r²SCAN+D3(BJ) run on Lu2Br5 (space group P21/m), -1.5% [010] uniaxial strain (remark: doubtful: the average over energy may be far from the value at the Fermi level itself, and can even change the other way) finished: density of states within about 0.4 eV of the Fermi level = 0.358 states/eV per atom
vdW-DF-C09 run on MoGa (space group R-3m) (remark: doubtful: it includes the strain energy of another functional's geometry) finished: energy of formation = 0.08 eV per atom
DFT-PBEsol run on CeNiSi (space group I41md) finished: volume = 18.2 Å³ per atom
r²SCAN+D3(BJ)-ATM run on ordered RbTe0.5Se0.5S2 (space group P1) (remark: doubtful) finished: hole mass (harmonic mean over directions) = 1.430 m_e
DFT (LDA) run on LuBi (space group Pm-3m) finished: density of states within about 0.2 eV of the Fermi level = 0.936 states/eV per atom
DFT-r2SCAN run on MnFe2Cd (space group P4/mmm) finished: bulk modulus = 98 GPa
DFT-HSE06 run on PbSnZn2Se4 (space group R3m) finished: density of states within about 0.2 eV of the Fermi level = 0.039 states/eV per atom
GW (G0W0@r²SCAN) run on SnBr2 (space group Pnma) finished: theoretical smallest direct gap = 3.606 eV [measured: band gap = 3.4 eV (powder, 300 K, diffuse reflectance)]
DFT-r2SCAN run on Ni2GeS4 (space group Fd-3m), biaxially strained by +3% in the (001) plane, cell otherwise fixed finished: mean distance to the nearest neighbour = 2.344 Å, shortest distance from S to its first shell of neighbours = 2.336 Å, longest distance from S to its first shell of neighbours = 2.392 Å
PBEsol+SOC run on YFeB (space group P4/nmm), under biaxial strain of +1% in the (001) plane finished: density of states within about 0.2 eV of the Fermi level = 1.034 states/eV per atom, largest spin moment on one atom = 0.640 μB, largest orbital moment on one atom, in size = 0.020 μB
DFT-PBEsol run on Ba3RhC3N3 (space group P63/m), -0.8% uniaxial strain along [11-20] finished: theoretical band gap = 0.50 eV
DFT-PBEsol run on LiHS (space group Pmc21) finished: lattice constant a = 6.105 Å, lattice constant b = 3.863 Å, lattice constant c = 7.723 Å, density = 1.459 g/cm³, mean distance to the nearest neighbour = 1.726 Å [measured: a = 6.149, b = 3.938, c = 7.834 Å (diffraction, on the paper's own axes); LiHS (P42/mmc): density = 1.38 g/cm³]